Computed values

Within r²SCAN+rVV10, the (0001) surface plane of K<sub>3</sub>Cu<sub>3</sub>P<sub>2</sub> (R-3m, No. 166) (remark: may be polar) is found to have a surface formation energy of 0.6 J/m2.

SnVO<sub>4</sub> (Cmmm, No. 65) was studied in r²SCAN+U, where its E<sub>f</sub> equals -2.2 eV per atom.

LaCu<sub>5</sub>Ga<sub>7</sub> (Imm2, No. 44) was studied in DFT (r2SCAN), where its E<sub>f</sub> equals -0.3 eV per atom.

La<sub>4</sub>RuAg (F-43m, No. 216) was studied in r²SCAN+rVV10, where its particle elongation (Gibbs–Wulff construction) equals 1, its flatness of the equilibrium crystal habit equals 1, its area-averaged γ of the equilibrium crystal shape (ECS) equals 1.00 J/m2, its 5 nm particle formation energy equals -0.026 eV per atom, its sphericity Ψ of the equilibrium particle shape equals 0.98 and its relative area of the {100} form in the equilibrium morphology equals 7.3 %.

Within hybrid DFT (HSE06), RuPS (P2<sub>1</sub>/c, No. 14) is found to have a HSE06 hole complexity factor of 2.2, a m<sub>h</sub>* in the lightest direction (HSE06) of 0.60 m0, a maximum effective mass of holes over all directions with the HSE06 hybrid functional of 1.56 m0, a smallest HSE06 direct gap between the top two valence bands near the band edge of 0.02 eV, an assured valence-band Fermi surface complexity factor N<sub>v</sub>*K* from HSE06 of 1.1 and an assured valence-band density of states effective mass at the HSE06 level of 0.95 m0.

Within r²SCAN+rVV10, the neutral Te vacancy in Ba<sub>4</sub>Ge<sub>2</sub>Te<sub>5</sub>Se<sub>3</sub> (P1, No. 1) (Te-rich limit) is found to have a formation energy of 1.0 eV.

The (110) surface of CaSn4Te5 (I4/mmm) (against: InP) was studied in band alignment (HSE06, as a correction to r²SCAN+rVV10) (remark: about 0.8 eV less on a face of like energy), where its HSE06 CBO vs. InP equals 0.65 eV.

The (10-17) surface of BiSe2 (R-3m) was studied in r²SCAN+D4, where its surface formation energy equals 0.1 J/m2.

Within hybrid DFT (HSE06), Ba<sub>15</sub>SrTi<sub>24</sub>O<sub>64</sub> (Cm, No. 8) is found to have a calculated electronic band gap of 4.3 eV.

Within DFT (r2SCAN), the (001) surface plane of Ca<sub>4</sub>Sb<sub>2</sub>Te (I-42d, No. 122) is found to have a surface formation energy of 0.7 J/m2.

ordered Pd<sub>3</sub>Sb<sub>0.0625</sub>P<sub>0.9375</sub> (Cm, No. 8) (spin-unpolarized) was studied in DFT (r2SCAN), where its E<sub>f</sub> equals -0.5 eV per atom.

Fe5Cr(PO4)6 (P1) was studied in r²SCAN+U, where its density equals 3.67 g/cc and its energy relative to the most stable decomposition products equals 8 meV/atom.

ScHf3Si4 (Pm) was studied in a learned potential, on slabs that it relaxed and DFT didn't, where its ⟨γ⟩_Wulff (MLIP-relaxed slabs, not DFT-relaxed) equals 1.94 J/m2, its relative area of the predominant {hkl} family on the equilibrium crystal shape (ECS), from MLIP-optimized slabs without DFT reoptimization equals 32.5 %, its flatness of the equilibrium crystal shape from slabs relaxed with a machine-learning potential rather than DFT equals 1.09, its equilibrium morphology elongation (slabs optimised with an ML potential, not with DFT) equals 1.07 and its sphericity of the equilibrium crystal shape from slabs relaxed with a machine-learning potential rather than DFT equals 0.93.

Within DFT (r2SCAN), the (10-12) surface plane of Na<sub>3</sub>Sc<sub>2</sub>Pb<sub>3</sub> (P6<sub>3</sub>/mcm, No. 193) is found to have a surface formation energy of 0.6 J/m2.

Within DFT (r2SCAN), the (114) surface plane of YAl<sub>2</sub> (I4<sub>1</sub>/amd, No. 141) is found to have a surface formation energy of 1.3 J/m2.

KNaSi2O5 (P21/c) was studied in DFT (r2SCAN), where its mean atomic volume equals 14 Å^3/atom. In the lab, it shows a volume of 14.52 Å³/atom (diffraction).